Calculated properties

Compound  Space group  Case  Functional  Remark  Result  observed
hexagonal MnNiP  P-62m, hexagonal  -  RPBE  -  mean density of states in a window of roughly ±0.2 eV centred on EF 0.671 states/eV per atom; spin polarization near the Fermi level -43.52 %; maximum local spin moment 2.459 μ_B  -
tetragonal Sc4YN5  I4/mmm, tetragonal  uniaxial [001] strain of +1%  PBE  -  volume 12.3 Å3/atom  -
orthorhombic Bi3N5  Imm2, orthorhombic  -  LDA  -  volume 14.8 Å3/atom  -
BiTe  Fm-3m  +0.5% biaxial strain in the (110) plane  LDA  -  volume 32.7 Å3/atom  unstrained BiTe (Fm-3m): volume = 33.85 Å³/atom (diffraction)
FeSi-type RuSi  P213  -  PBEsol0  doubtful: the step to a band edge, which was taken from another method's bands, may not hold here  calculated band-gap energy 1.36 eV  band gap = 0.31 eV (activated resistivity)
triclinic TaNbSe5  P1, triclinic  -  HSE06@PBE  -  calculated Eg^dir 0.990 eV  -
tetragonal SiZrTa2O8  P-4m2, tetragonal  -  PET-OMat-S (machine-learned potential)  -  volume 10.8 Å3/atom  -
rhombohedral RbSbF6  R-3, rhombohedral  -1.2% (10-10) biaxial strain  GW (G0W0 from PBEsol)  -  calculated band-gap energy 9.50 eV  -
sinoite (Si2N2O)  -  uniaxial [100] strain of +1.2%  LDA  -  calculated band-gap energy 4.85 eV  -
hexagonal WMoS2Te2  P-6m2, hexagonal  -  rev-vdW-DF2  without LO-TO splitting  highest optical phonon frequency at Γ 400 cm⁻¹  -
orthorhombic La3NiSnO8  Cmcm, orthorhombic  -  PBE+U  -  volume 15.2 Å3/atom  -
monoclinic MgCd3ZnTe5  Cm, monoclinic  -  PBEsol  -  calculated Eg^dir 1.010 eV  -